| crystal | symmetry | case | theory | volume per atom [Å^3/atom] | expt. |
|---|---|---|---|---|---|
| SrCuN | Pnma | - | r2SCAN | 17.7 | volume = 17.92 Å³/atom (diffraction) |
| Mn₉Se₈Br₂ | P2, No. 3 | - | r2SCAN+rVV10 | 25.4 | - |
| LaPt₂Al₃ | Cmcm, No. 63 | - | r2SCAN | 19.1 | - |
| CeTe2 | P4/nmm | - | PBE | 31.2 | - |
| Rh₂O₃ | R3̄c, No. 167 | non-spin-polarized | PBE | 10.8 | - |
| Fr4InCrCl8 | Cmmm | - | r2SCAN+U | 36.0 | - |
| KNiO₂ | P2₁/c, No. 14 | - | r2SCAN+U | 11.7 | - |
| Cs₂PdICl₅ | I4mm, No. 107 | - | r2SCAN | 32.4 | - |
| ErPd₂In | Fm3̄m, No. 225 | - | r2SCAN | 18.8 | volume = 18.63 Å³/atom (diffraction) |
| BaFe₂O₂S₂ | Pmna, No. 53 | - | r2SCAN | 19.9 | - |
| TlReCl₆ | C2/c, No. 15 | - | r2SCAN+rVV10 | 24.6 | - |
| CeRe₃B₂ | P6/mmm, No. 191 | - | r2SCAN | 13.9 | - |
| La2CoN | P-3m1 | - | r2SCAN | 22.3 | - |
| CsRb₂LuTa₂O₈ | P3̄m1, No. 164 | - | r2SCAN | 19.0 | - |
| MgSn₂F₆ | P2₁/c, No. 14 | - | r2SCAN | 16.3 | - |
| LiFe₄CrO₈ | C2/m, No. 12 | - | r2SCAN+U | 10.3 | - |
| CsSnI₃ | Cmcm, No. 63 | non-spin-polarized | r2SCAN+rVV10 | 43.6 | CsSnI3 (Pnma): volume = 43.59 Å³/atom (300 K, diffraction) |
| CsRbCaBr₂Cl₂ | Cmcm, No. 63 | - | r2SCAN | 36.6 | - |
| Zn₂Pt₃O₈ | R3m, No. 160 | - | r2SCAN | 12.4 | - |
| Li₂La | Fd3̄m, No. 227 | - | r2SCAN | 26.7 | - |
| U₃Pt₃Sb₄ | I4̄3d, No. 220 | - | PBE | 23.2 | - |
| Li₃FeN₂ | Ibam, No. 72 | - | PBEsol | 8.8 | - |
| CaCuAuGa₂ | P4/nmm, No. 129 | - | r2SCAN | 18.9 | - |
| NaCu₂Ti₂Te₄ | R3m, No. 160 | - | r2SCAN | 24.3 | - |
| ZrBrCl | Pnma | - | r2SCAN+D3 | 23.4 | - |
| HfTiSi | I4/mmm, No. 139 | - | PBE | 17.2 | - |
| CaZnPb | P6₃mc, No. 186 | - | r2SCAN | 24.8 | - |
| As₃PO₂S₄ | P2₁/m, No. 11 | - | r2SCAN+D4 | 22.7 | - |
| LiGaSiS₄ | I4̄, No. 82 | - | HSEsol | 20.7 | - |
| Ta₂Te | P4/nmm, No. 129 | - | r2SCAN+rVV10 | 21.5 | - |
| K₂PtAs₂ | Cmcm, No. 63 | non-spin-polarized | PBE | 29.1 | - |
| AgScHf₂O₆ | P2/m, No. 10 | - | r2SCAN | 17.8 | - |